Computed values

## ordered Hf0.75Zr0.25O2 [Cmmm]
r2SCAN results
formation energy from the elements: -3.82 eV/atom

## CoNi2Si6 (cobalt nickel silicide) [Immm], uniaxial strain ∥ [100]: +2%, transverse dimensions constant
PBEsol results
D(E) averaged from about 0.2 eV below to about 0.2 eV above EF: 0.162 states/eV per atom

## Rh3MnO6 (rhodium manganese oxide) [Cmmm]
PBE+U results
length of lattice vector a: 7.206 Å
b: 10.08 Å
cell parameter along the c axis: 3.118 Å

## wurtzite GaN [P63mc]
SevenNet-l3i5 (machine-learned potential) results
volume per atom: 11.7 Å3/atom
experiment: volume = 11.52 Å³/atom (diffraction)